- Cu₂GeO₃ [Cc]: r2SCAN volume 12.4 Å³/atom
- Th₂Cu₇Ga₃ [P2/m]: r2SCAN volume 16.0 Å³/atom
- MgGa₁₄N₁₆Po [I4/mmm], without spin polarization: r2SCANh volume 9.8 Å³/atom
- CdAlAsTe [R3m]: r2SCAN+rVV10 volume 27.9 Å³/atom
- Sr23PtNb4O32 [Amm2]: r2SCAN volume 17.3 Å³/atom
- Mo₃Te₄ [R-3]: r2SCAN+rVV10 volume 25.6 Å³/atom; vs lab value: volume = 24.94 Å³/atom (293 K, diffraction)
- La₂SnO [P4/nmm]: r2SCAN+rVV10 volume 26.3 Å³/atom
- GaAl₃As₄ [P-43m]: r2SCAN volume 22.8 Å³/atom